DFT results

Calculations on Zr4HfC2N3 (No. 160) (at 8 GPa) with CHGNet 0.3.0 (machine-learned potential) yield an average volume per atom of 12.1 Å^3/atom.

Calculations on Pb2HfTaO6 (P4/mmm) with DFT (PBE) yield an average volume per atom of 13.8 Å^3/atom.

With DFT (r2SCAN), we obtain for Zn2Be3Mg3S8 (No. 12) an average volume per atom of 17.1 Å^3/atom.

Calculations on ordered Ta0.5Nb0.5As0.5P0.5 (No. 44) (-2.4% biaxial strain in the (010) plane) with DFT (PBEsol) yield an average volume per atom of 15.9 Å^3/atom.

With PBE+D3, we obtain for GaIn2As3 (No. 44) (+2% biaxial strain in the (001) plane) an average volume per atom of 27.6 Å^3/atom.

Calculations on TiTaC2 (Pmmn) with MACE-MPA-0 (machine-learned potential) yield an average volume per atom of 10.7 Å^3/atom.

With DFT (PBE), we obtain for In2Al3P2As3 (Cm) an average volume per atom of 24.6 Å^3/atom.

With PET-MAD-S 1.6 (machine-learned potential), we obtain for B2 HfRu (No. 221) an average volume per atom of 17.0 Å^3/atom. Experimentally, it has a volume of 16.90 Å³/atom (diffraction).

Calculations on W4VSi10 (No. 139) (at 6 GPa) with DFT (PBE) yield an average volume per atom of 13.1 Å^3/atom.

With EAM (force field), we obtain for Al10MoNi (No. 149) (-1.5% biaxial strain in the (0001) plane) an average volume per atom of 16.1 Å^3/atom.

Calculations on 2H-GaCuO2 (No. 194) (+2% biaxial strain in the (0001) plane) with PET-OMAD-S+D3(BJ) (machine-learned potential) yield an average volume per atom of 11.0 Å^3/atom. In the lab, unstrained GaCuO2 (R-3m) shows a volume of 11.32 Å³/atom (diffraction).

Calculations on ordered PtPdGe0.5Si1.5 (No. 6) (-1.5% uniaxial strain along [001]) with PET-MAD-S 1.6 (machine-learned potential) yield an average volume per atom of 15.2 Å^3/atom.

Calculations on SnIn2Au3 (No. 12) with DFT (PBEsol) yield an average volume per atom of 20.8 Å^3/atom.

Calculations on TaMo4 (Fmmm) with EAM (force field) yield an average volume per atom of 16.0 Å^3/atom.

With DFT-LDA, we obtain for InZnPS (No. 160) an average volume per atom of 21.8 Å^3/atom.

Calculations on orthorhombic Cu3LaBa2O7 with DFT (PBEsol) yield an average volume per atom of 13.5 Å^3/atom.

With SevenNet-0 (machine-learned potential), we obtain for In2GaAlO6 (R3) (+2.4% biaxial strain in the (0001) plane) an average volume per atom of 11.4 Å^3/atom.

Calculations on cubic perovskite ZrCaO3 with rigid-ion Morse (force field) yield an average volume per atom of 14.0 Å^3/atom. When it is measured, the volume is 12.99 Å³/atom (diffraction).

Calculations on tetragonal perovskite TiBaO3 (at 8 GPa) with PET-OMAD-S+D3(BJ) (machine-learned potential) (remark: doubtful) yield an average volume per atom of 11.8 Å^3/atom. Experiment gives TiBaO3 (P4mm) at ambient pressure a volume of 12.86 Å³/atom (diffraction).

Calculations on VTi3O8 (No. 115) (+0.8% uniaxial strain along [001]) with DFT (PBE) yield an average volume per atom of 11.6 Å^3/atom.

Calculations on ordered Ge0.75Sn0.25 (No. 115) with DFT (PBE) yield an average volume per atom of 26.9 Å^3/atom.

With rSCAN, we obtain for Sn3PbTe4 (Pm-3m) an average volume per atom of 33.0 Å^3/atom.

Calculations on WVO5 (No. 38) with CHGNet 0.3.0 (machine-learned potential) yield an average volume per atom of 13.3 Å^3/atom.

Calculations on alpha-Sn (+1.5% uniaxial strain along [111]) with GFN1-xTB (tight binding) yield an average volume per atom of 34.6 Å^3/atom. When unstrained Sn (Fd-3m) is measured, the volume is 34.19 Å³/atom (diffraction).

Calculations on ordered ZnSe0.5Te0.5 (No. 3) (+1.2% biaxial strain in the (100) plane) with Stillinger-Weber (force field) (remark: doubtful: it relaxed to a cell whose proportions differ from the given one's by over 8%) yield an average volume per atom of 24.4 Å^3/atom.

With MACE-MPA-0 (machine-learned potential), we obtain for Ga2O3 (P3121) an average volume per atom of 14.0 Å^3/atom. Experimentally, Ga2O3 (C2/m) has a volume of 10.44 Å³/atom (273 K, diffraction).

With WC, we obtain for PbSiS3 (R3c) (+2% uniaxial strain along [0001]) an average volume per atom of 26.9 Å^3/atom.

Calculations on Cd3MgS3Se (R3m) with DFT (PBEsol) yield an average volume per atom of 25.0 Å^3/atom.

With DFT (PBEsol), we obtain for cubic TiSrO3 (at 3 GPa) an average volume per atom of 11.6 Å^3/atom. Measurements on TiSrO3 (Pm-3m) at ambient pressure find a volume of 11.91 Å³/atom (diffraction).

With DFT (r2SCAN), we obtain for FePb2TaO6 (C2/m) an average volume per atom of 12.8 Å^3/atom.

With SevenNet-0 (machine-learned potential), we obtain for ordered W0.5Mo0.5O3 (No. 123) (at 5 GPa) an average volume per atom of 14.0 Å^3/atom.

Calculations on B2NP (No. 25) with GFN1-xTB (tight binding) yield an average volume per atom of 12.4 Å^3/atom.